We ran HSE06 on Zr2CaO5 in Cmcm and found that its calculated direct band gap is 6.02 eV, its ρ is 4.28 g/cm³ and its energy relative to competing phases is 18 meV atom⁻¹. We ran HSE06 on Ca2SrF6 in P-3m1 and found that its calculated Eg is 9.16 eV. We ran r2SCAN+rVV10 on NbLaO4 in P2_1/c and found that its ρ is 5.84 g/cm³ and its cohesive energy per atom is 7.11 eV per atom. As measured, NbLaO4 (monoclinic, C2/c) has a density of 5.906 g/cm³ (powder, X-ray density, XRD unit cell). When RbFe12Co14Ga4 in P4/mmm is calculated with r2SCAN, the E_form is -0.17 eV per atom. When Na4CaScP3O12 in R3c is calculated with r2SCAN, the E_form is -2.76 eV per atom. We ran r2SCAN on a (0001) slab of TiAl6NiO12 in R-3 and found that its surface energy per unit area is 1.66 J/m^2. When InHgNi6 in P-6m2 is calculated with r2SCAN+rVV10, the incompressibility is 173 GPa. When MoTe2 in R32 is calculated with r2SCAN+D4, the V/N is 27.2 Å³ per atom. Measurements on MoTe2 (P63/mmc) find a volume of 24.96 Å³/atom (diffraction). We ran r2SCAN on GaPbF7 in P2_1 and found that its ρ is 6.00 g/cm³, its energy relative to competing phases is 37 meV atom⁻¹ and its cohesive energy per atom is 3.71 eV per atom. When BP in P63mc is calculated with r2SCAN, the incompressibility is 170 GPa. Measurements on BP (F-43m) find a bulk modulus of 172 GPa. When the (010) surface of Na11AgBiNb3O16 in Cm is calculated with r2SCAN, the ionization potential (IP) is 2.94 eV. We ran HSE06 on Ta4CuPr8Li3O24 in P-1 (remark: 4f levels left out) and found that its calculated band-gap energy (incl. SOC) is 2.56 eV.